First-principles data

crystal, symmetry, system, theory, average volume per atom [Å³ per atom], lab value
orthorhombic Sc₂Ti₂SiGe, #74, -, PET-OMat-S (machine-learned potential), 18, -
tetragonal SrMg₂Pb₂, #139, -, DFT (r2SCAN), 31, -
CuTl3Sb2Te2, P-4m2, -, DFT (r2SCAN), 34, -
Mg2SeTe, I-42d, at 6 GPa, DFT-PBEsol, 26, -
monoclinic YIn₂Sc₃O₆, #12, -, DFT-PBEsol, 16, -
Ta2Nb2Pt, Cm, -, SG4, 17, -
KLaZr2O6, Imm2, -, BEEF-vdW, 14, -
Ca3BiBrCl2, P4/mmm, -, DFT-PBEsol, 31, -
Heusler NbRu₂Al, -, uniaxial strain ε = +1.6% along [001], rMS-RPBEl, 15, unstrained NbRu2Al (Fm-3m): volume = 14.43 Å³/atom (diffraction)
Hg2Zn4S3Se3, P3m1, -2% uniaxial strain along [0001], Stillinger-Weber (force field), 23, -
orthorhombic ZrSe₅, #63, uniaxial strain ε = -1.6% along [001], HSE06+D3(BJ), 24, -
YAuO2, R-3m, -, DFT-PBEsol, 16, -
orthorhombic Zn₄Te₃Se, #38, -, r²SCAN+D3(BJ)-ATM, 28, -
gray antimony (Sb), -, (11-20)-plane biaxial strain: +1%, DFT-PBEsol, 30, unstrained Sb (R-3m): volume = 30.14 Å³/atom (diffraction)
tetragonal HfPtPd₂, #123, -, vdW-DF2, 18, -
Al4BP4Sb, R3m, at 3 GPa, DFT (r2SCAN), 20, -
3C-BaOsO₃, -, at 12 GPa, DFT (r2SCAN), 12, -
Nb2VSi2, P4/mbm, -, DFT-PBEsol, 15, -
orthorhombic TiNb₆Ga, #38, -, DFT-PBEsol, 17, -
orthorhombic calcium indate, #63, (100)-plane biaxial strain: +1%, SevenNet-l3i5+D3(BJ) (machine-learned potential), 13, -
hexagonal Pd₂Si₃, #194, -, DFT (r2SCAN), 16, -
rhombohedral LiSnAs, #166, -, DFT (r2SCAN), 22, -
Ge4RuP4, P1, -3% biaxial strain in the (001) plane, DFT-PBEsol, 17, -
monoclinic ZnHgSe₂, #8, uniaxial strain ε = +1% along [001], DFT-PBEsol, 26, -
YZrP2, R-3m, -, DFT-PBEsol, 20, -
monoclinic Hf₂VCN₂, #8, -, DFT (r2SCAN), 11, -
Zr2TiOs3, P-3m1, -, PET-OMAD-S (machine-learned potential), 16, -
trigonal RbScGeBr₆, #149, -, PET-OMat-S (machine-learned potential), 38, -
orthorhombic MgLa₂, #63, -, HSEsol, 33, -
hexagonal cesium chloride, #194, -, PET-OMAD-S (machine-learned potential), 41, CsCl (Pm-3m): volume = 35.04 Å³/atom (diffraction)
monoclinic wolframite scandium niobate, -, -, DFT-PBEsol, 12, -
monoclinic TiTa₂W₃, #10, -, AM05, 16, -